Computed values

Crystal & Symmetry & System & measured & Functional & Result \\
\hline
bismuth(III) oxide (Bi₂O₃) & R3m, no. 160 & - & Bi2O3 (monoclinic, P21/c): formation enthalpy -574 kJ/mol (298 K) & r2SCAN+D3(BJ) & ΔE_f -1.2 eV/atom \\
Al₃Ba₂InO₈ & P3, no. 143 & - & - & HSE06 & density 4.456 g cm⁻³; average nearest-neighbour interatomic distance 1.924 Å; lattice constant a 5.332 Å; unit-cell parameter c 9.056 Å; average In-site bond length (4 nearest neighbors) 2.018 Å \\
GaHgSSb & R3m, no. 160 & - & - & r2SCAN & density 6.383 g cm⁻³; average nearest-neighbour interatomic distance 2.476 Å; lattice constant a 4.286 Å; unit-cell parameter c 20.80 Å; average S-site bond length (4 nearest neighbors) 2.588 Å \\
Fe₂Mn₂Ni₃Pd & C2/m, no. 12 & - & - & HSE06 & net spin moment 0.0 μB per atom \\
Bi₂NiRuZr₂ & I4̄2d, no. 122 & - & - & r2SCAN & elastic tensor component C33 220.3 GPa; elastic tensor component C44 54.80 GPa; Poisson's ratio (Voigt–Reuss–Hill average) 0.294; polycrystalline longitudinal sound velocity 4.564 km/s; polycrystalline shear wave velocity 2.466 km/s; elastic-constant Debye temperature T_D 296.4 K \\
Co₈MoNb₂Ta & P3m1, no. 156 & - & - & r2SCAN & density 10.08 g cm⁻³; average nearest-neighbour interatomic distance 2.488 Å; lattice constant a 4.767 Å; unit-cell parameter c 7.818 Å; average Mo-site bond length (16 nearest neighbors) 2.818 Å \\
W2S3 & P21/m & +1% biaxial strain in the (001) plane & - & PBEsol & average volume per atom 16 Å3/atom \\
Al₅CoTi₂ & P4/mmm, no. 123 & 1.5 GPa & - & PBEsol & average volume per atom 14 Å3/atom \\
europium(III) chloride (EuCl₃) & P6₃/m, no. 176 & - & - & PBEsol & density of electronic states g(E) within roughly 0.2 eV on either side of the Fermi level 2.167 states/eV per atom; near-E_F spin polarization 98.90 %; maximum local spin moment 6.158 μ_B \\
Cu₄HfSe₆Zr & Pm, no. 6 & uniaxial strain ∥ [010]: +1.6% & - & MN15 & calculated lowest direct band-gap energy E_dir 2.820 eV \\
C₅Mo₂Ta₂Zr & C2/m, no. 12 & - & - & PBEsol & density of electronic states g(E) within roughly 0.2 eV on either side of the Fermi level 0.267 states/eV per atom \\
Heusler ZrCo2Sn & Fm-3m & - & - & r2SCAN & ΔE_f -0.4 eV/atom \\
MnO₈Sn₂Ta & Imm2, no. 44 & - & - & r2SCAN & density of electronic states g(E) within roughly 0.4 eV on either side of the Fermi level 0.116 states/eV per atom; near-E_F spin polarization 99.98 %; maximum local spin moment 3.766 μ_B; relative energy E_rel (reference: Cmmm ordering) -2.650 meV/atom \\
Ag3BiGa2Se6 & I-4 & - & - & HSE06 & average volume per atom 27 Å3/atom \\
Ni₂Ti₂VZr₃ & C2, no. 5 & - & - & PBEsol+DMFT & highest long-lived on-site d-electron moment in the paramagnetic (PM) phase 0.845 μ_B; maximum equal-time d-shell moment 2.122 μ_B; quasiparticle mass enhancement 1/Z 1.329 \\
Br₆SnTl₂ & Fm3̄m, no. 225 & with the lattice vectors of Tl₂SnCl₆ & - & r2SCAN & m_e* 0.22 m_0 \\
CdGa₂La₃Rh₂ & Amm2, no. 38 & - & - & BEEF-vdW & average volume per atom 25 Å3/atom \\
As₄HgMgPb₂ & I4̄, no. 82 & - & - & r2SCAN & lattice constant a 6.194 Å; unit-cell parameter c 12.37 Å; density 6.569 g cm⁻³; average nearest-neighbour interatomic distance 2.652 Å; minimum first-shell distance around As 2.621 Å; longest As bond length in the first coordination shell 2.724 Å \\
AlHfO₆Ta & P4₂nm, no. 102 & - & - & PBEsol & average volume per atom 11 Å3/atom \\
W4Se5Te3 & Cm & +1.2% uniaxial strain along [010] & - & rev-vdW-DF2 & m_h* (harmonic average over directions) 1.056 m_0; strain-induced change in total energy 1.493 meV/atom; uniaxial normal stress (compression negative) 1.793 GPa \\
lanthanum copper oxytelluride (LaCuOTe) & P4/nmm, no. 129 & - & band gap 2.31 eV (P4/nmm, 298 K, bulk) & PBEsol & calculated lowest direct band-gap energy E_dir 1.059 eV \\
gallium nitride (GaN) & P4₂/mnm, no. 136 & - & GaN (hexagonal, P63mc): band gap 3.44 eV (298 K) & HSE06 & calculated band-gap energy 3.2 eV \\
Co₄Ge₆Ta & I4̄2m, no. 121 & - & - & PBEsol & average volume per atom 14 Å3/atom \\
ordered Hg₀.₇₅Zn₀.₂₅Te & Pmm2, no. 25 & - & - & Stillinger-Weber (force field) & relative energy E_rel (reference: I4̄2m ordering) 1.321 meV/atom \\
CoFe2Si & Fm-3m & - & saturation moment per atom 1.3 μB (polycrystal, 1.8 K, SQUID saturation magnetization) & PBEsol & net spin moment 1.1 μB per atom \\
BaNaP & F4̄3m, no. 216 & - & - & PBEsol & bulk elastic modulus 31 GPa \\
Co₅Ta & C2/m, no. 12 & - & - & HSE06 & calculated band-gap energy 0.0 eV \\
SrSnP2O8 & C2/m & - & SrSnP2O8 (C2/c): volume 13.23 Å³/atom (293 K, diffraction) & r2SCAN & average volume per atom 13 Å3/atom \\
Y4SeO2 & R-3m & +1% biaxial strain in the (11-20) plane & - & HSE06 & density of electronic states g(E) within roughly 0.2 eV on either side of the Fermi level 0.318 states/eV per atom; strain-induced change in total energy 2.205 meV/atom; direction-averaged in-plane stress σ_ip (positive for tension) 1.769 GPa \\
alpha-tetrathiafulvalene (C6H4S4) & P21/c & at 1.5 GPa & - & CAM-B3LYP & calculated band-gap energy 5.0 eV \\
Ba₂Br₂MgS₂ & I4/mmm, no. 139 & (001)-plane biaxial strain: +3.6% & - & HSE06 & average volume per atom 31 Å3/atom \\
CrN₅Zr₄ & R3̄m, no. 166 & +3.6% strain along the [0001] axis, no transverse cell relaxation & - & PBEsol & average nearest-neighbour interatomic distance 2.240 Å; minimum first-shell distance around N 2.140 Å; longest N bond length in the first coordination shell 2.306 Å \\